crystal	space group	case	functional	result	experiment
A15 niobium-tin	-	+1% isotropic strain within the (001) plane	DFT (PBEsol)	mean atomic volume 18.3 A^3/atom	unstrained Nb3Sn (Pm-3n): volume = 18.42 Å³/atom (diffraction)
LaGa$_{2}$	P6/mmm	lattice fixed to that of YGa$_{2}$	DFT (PBEsol)	electronic density of states near the Fermi level (within about 0.2 eV) 0.642 states/eV per atom; Fermi velocity averaged over the Fermi surface 4.217 10⁵ m/s	-
fcc lanthanum	Fm-3m	+2% isotropic strain within the (001) plane	DFT (PBEsol)	electronic density of states near the Fermi level (within about 0.2 eV) 1.831 states/eV per atom; Fermi velocity averaged over the Fermi surface 4.460 10⁵ m/s; direction-averaged ω$_{p}$ 5.864 eV; intraband plasma energy for polarisation parallel to the basal plane 5.865 eV; bare c-axis plasma frequency ω$_{p}$,c 5.862 eV; (ρλ)_avg over directions 7.179 10⁻¹⁶ Ω m²	-
InGaN2	R-3m	-	PBEsol on HSE06 bands+SOC	electron mobility averaged over all directions at 300 K 589.7 cm²/(V s); basal-plane electron mobility at 300 K 586.7 cm²/(V s); 300 K electron mobility along the crystallographic c-axis 595.5 cm²/(V s); p-type carrier mobility at 300 K (orientational average) 77.13 cm²/(V s); mobility of holes parallel to the basal plane at T = 300 K 59.67 cm²/(V s); 300 K hole mobility along the crystallographic c axis 112.0 cm²/(V s)	-